Calculated properties

gamma-vanadium dihydride, under biaxial strain of -1.5% in the (001) plane, other dimensions fixed
functional: r²SCAN
ρab (phonon-limited, 300 K): 13.49 μΩ·cm
phonon resistivity ρph parallel to c at T = 300 K: 12.23 μΩ·cm
dimensionless electron–phonon coupling λel-ph: 0.346
electron mean free path λ (300 K): 5.459 nm

NbIn (space group Pm-3m)
functional: GGA-PBEsol
crystal density: 9.111 g/cm³
mean nearest-neighbour distance: 2.908 angstrom
average nearest-neighbor distance around Nb (CN = 8): 2.908 angstrom
average nearest-neighbor distance around In (CN = 8): 2.908 angstrom

Cu3P (space group P63/mmc)
functional: r2SCAN+rVV10
V/N: 12 Å³/atom
expt.: Cu3P (P63cm): volume = 12.48 Å³/atom (diffraction)

B2 cobalt aluminide, under biaxial strain of +2.25% in the (111) plane, other dimensions fixed
functional: GGA-PBEsol
product of resistivity and electron mean free path in the ab plane: 16.96 10⁻¹⁶ Ω m²
ρλ product along [001]: 17.02 10⁻¹⁶ Ω m²
energy difference ΔE with respect to the unstrained lattice: 16.44 meV atom⁻¹
mean in-plane stress σ∥ (positive = tensile): 9.809 GPa

HgZnS2 (space group P3m1)
functional: GGA-PBEsol
remark: without LO-TO splitting
highest optical phonon frequency at Γ: 325 cm-1

rock-salt tantalum monocarbide
functional: GGA-PBEsol
V/N: 11 Å³/atom
expt.: volume = 11.04 Å³/atom (diffraction)

rock-salt YS (space group Fm-3m), -1.6% biaxial strain in the (001) plane
functional: r²SCAN
DOS near EF (about ±0.2 eV): 0.420 states/eV per atom
average Fermi velocity: 9.221 10⁵ m/s
direction-averaged ωp: 7.046 eV
ωp (basal plane): 7.110 eV
ωp ∥ c: 6.915 eV
(ρλ)_avg over directions: 9.881 10⁻¹⁶ Ω m²

ScAl2N3 (space group P3m1)
functional: GGA-PBE
V/N: 12 Å³/atom

ordered InSb0.5P0.5 (space group P-4m2)
functional: GGA-PBEsol
crystal density: 5.326 g/cm³
mean nearest-neighbour distance: 2.643 angstrom
average nearest-neighbor distance around P (CN = 4): 2.597 angstrom
average nearest-neighbor distance around Sb (CN = 4): 2.779 angstrom

VTiC (space group R3m)
functional: MACE-MPA-0 (machine-learned potential)
elastic stiffness c44: 16.41 GPa
Poisson's ratio (Hill): 0.409
vL (polycrystal): 6.531 km s⁻¹
vt (polycrystal): 2.568 km s⁻¹
elastic Debye temperature θD: 378.6 K

fluorite-type niobium dihydride, +2.4% uniaxial deformation along [001]
functional: r²SCAN
lowest zone-center optical phonon frequency (negative if imaginary): 1036 cm-1
ρab (phonon-limited, 300 K): 14.98 μΩ·cm
phonon resistivity ρph parallel to c at T = 300 K: 12.67 μΩ·cm
dimensionless electron–phonon coupling λel-ph: 0.475
electron mean free path λ (300 K): 6.265 nm

hcp Zn (space group P63/mmc), +4.5% biaxial strain in the (11-20) plane, other dimensions held
functional: GGA-PBEsol
mean nearest-neighbour distance: 2.592 angstrom
minimum distance from Zn to its nearest neighbors: 2.592 angstrom

L10 titanium aluminide, under 10 GPa
functional: LDA
DOS near EF (about ±0.2 eV): 0.836 states/eV per atom
average Fermi velocity: 3.968 10⁵ m/s

BN (boron nitride) (space group Fmm2)
functional: GFN1-xTB (tight binding)
calculated minimum vertical band gap: 3.854 eV
expt.: BN (hexagonal (layered), P63/mmc): smallest direct gap = 6.42 eV (film, 300 K, photocurrent excitation spectroscopy)

RhTe2 (space group Pa-3)
functional: GGA-PBE
V/N: 23 Å³/atom
expt.: volume = 22.27 Å³/atom (diffraction)

4H-gold
functional: vdW-DF
DOS near EF (about ±0.2 eV): 0.283 states/eV per atom
average Fermi velocity: 13.81 10⁵ m/s

cubic BAs (space group F-43m), +1.2% biaxial strain in the (111) plane
functional: PBE+D2
directionally averaged hole effective mass (harmonic mean): 0.233 m_e
energy difference ΔE with respect to the unstrained lattice: 4.215 meV atom⁻¹
mean in-plane stress σ∥ (positive = tensile): 4.136 GPa

Ti3SiRu4 (space group Im-3m)
functional: GGA-PBEsol
crystal density: 8.813 g/cm³
mean nearest-neighbour distance: 2.602 angstrom
cell parameter a: 6.010 angstrom
average nearest-neighbor distance around Ti (CN = 8): 2.602 angstrom
average nearest-neighbor distance around Si (CN = 8): 2.602 angstrom

A15 trivanadium silicide, under 12 GPa
functional: r²SCAN
DOS near EF (about ±0.2 eV): 1.386 states/eV per atom

NiPtSi4 (space group R-3m)
functional: GGA-PBEsol
calculated bandgap: 0.0 eV

bcc sodium, under 8 GPa
functional: revTPSS
V/N: 23 Å³/atom
expt.: Na (Im-3m) at ambient pressure: volume = 37.98 Å³/atom (78 K, diffraction)

Sr4Se3O (space group Pm-3m)
functional: WC
V/N: 27 Å³/atom

RbLaS2 (space group R-3m)
functional: GGA-PBEsol
V/N: 30 Å³/atom
expt.: volume = 30.54 Å³/atom (293 K, diffraction)

ZrNb3N4 (space group P-6m2)
functional: GGA-PBEsol
V/N: 11 Å³/atom

rock-salt NaF (space group Fm-3m)
functional: GGA-PBE
Voigt–Reuss–Hill shear modulus: 29.52 GPa
Young's modulus (Voigt–Reuss–Hill average): 72.70 GPa
elastic stiffness c11: 91.64 GPa
elastic stiffness c12: 21.89 GPa
elastic stiffness c44: 26.40 GPa
Poisson's ratio (Hill): 0.232
expt.: shear modulus = 31.4 GPa (298 K, ultrasonic pulse superposition), Young's modulus = 76 GPa, C11 = 97.1 GPa (single crystal), C12 = 24.3 GPa (300 K), C44 = 28.1 GPa (rocksalt), Poisson's ratio = 0.236 (NaCl structure, polycrystal, 298 K, Voigt-Reuss-Hill average of single-crystal constants, from single-crystal elastic constants)

hcp lutetium
functional: PET-OMAD-S (machine-learned potential)
elastic stiffness c44: 22.01 GPa
Poisson's ratio (Hill): 0.260
vL (polycrystal): 2.792 km s⁻¹
vt (polycrystal): 1.590 km s⁻¹
elastic Debye temperature θD: 175.3 K
expt.: C44 = 26.79 GPa (hcp, single crystal, 300 K), Poisson's ratio = 0.261 (hcp, 300 K), longitudinal speed of sound = 2.765 km/s (293 K), transverse speed of sound = 1.574 km/s (293 K), Debye temperature = 183 K (calorimetric)

ordered AlP0.75As0.25 (space group R3m)
functional: PET-MAD-S 1.6 (machine-learned potential)
bulk modulus B0: 77 GPa

Be2C (space group Fm-3m), at 10 GPa
functional: GW (G₀W₀@PBE)
calculated minimum vertical band gap: 5.415 eV

ordered SnSb0.75As0.25 (space group Pm-3m)
functional: SCAN
calculated bandgap: 0.0 eV

hexagonal lithium phosphide (space group P63/mmc), under biaxial strain of +2% in the (11-20) plane, other dimensions fixed
functional: GGA-PBE
directionally averaged hole effective mass (harmonic mean): 0.593 m_e

AuCu3-type Pd3La, under biaxial strain of -1.2% in the (001) plane
functional: GGA-PBEsol
remark: doubtful
DOS near EF (about ±0.2 eV): 0.245 states/eV per atom

AgSc3N (space group Pm-3m)
functional: r²SCAN
bulk modulus B0: 113 GPa